Computed values

Within PET-OMat-S (machine-learned potential), Rh₄Co₄Hg₄Al₃Ga (space group P-43m, no. 215) (under 6 GPa) is found to have a mean atomic volume of 14 Å3/atom.
Within PBEsol, GdZrSb (space group I4/mmm, no. 139) is found to have a mean atomic volume of 25 Å3/atom.
Within r²SCAN, CaLa₃Pt₂Si₂ (space group P-1, no. 2) is found to have a mean atomic volume of 26 Å3/atom.
Ta₃AgAu₂Zn₆ (space group Cmmm, no. 65) was studied in PBEsol, where its mean atomic volume equals 15 Å3/atom.
Rh₂CuAl₄ (space group I4/mmm, no. 139) was studied in r²SCAN, where its mean atomic volume equals 14 Å3/atom.
MnCo₂Ni₅ (space group Cmmm, no. 65) was studied in MEAM (force field), where its mean atomic volume equals 11 Å3/atom.
Nb₃Ta₅ (space group P4/mmm, no. 123) was studied in MACE-MPA-0 (machine-learned potential), where its mean atomic volume equals 18 Å3/atom.
PbPr₂Sc₂O₇ (space group I4/mmm, no. 139) was studied in PBEsol, where its mean atomic volume equals 14 Å3/atom.
HgSe (space group P63/mmc) was studied in PBEsol, where its mean atomic volume equals 28 Å3/atom. Measurements on HgSe (F-43m) find a volume of 27.98 Å³/atom (diffraction).
YbGa₂Al₂ (space group I4/mmm, no. 139) was studied in SevenNet-l3i5 (machine-learned potential), where its mean atomic volume equals 20 Å3/atom.
Within MEAM (force field), NiPt (space group Pmma, no. 51) is found to have a mean atomic volume of 13 Å3/atom.
Within r²SCAN, Si₂C₃ (space group R3m, no. 160) (under 2 GPa) is found to have a mean atomic volume of 9 Å3/atom.
Within PBEsol, IrCo₅Ni₄ (space group P3m1, no. 156) (under 5 GPa) is found to have a mean atomic volume of 11 Å3/atom.
Pb2SnCdTe4 (space group R3m) (R3m order with 20% unlike pairs) was studied in PET-OMAD-S (machine-learned potential), where its mean atomic volume equals 31 Å3/atom.
PbLa₂O₄ (space group Cmcm, no. 63) was studied in PBEsol, where its mean atomic volume equals 17 Å3/atom.
Within r²SCAN, Ba₂Mg₂Sb₃ (space group C2/m, no. 12) is found to have a mean atomic volume of 35 Å3/atom.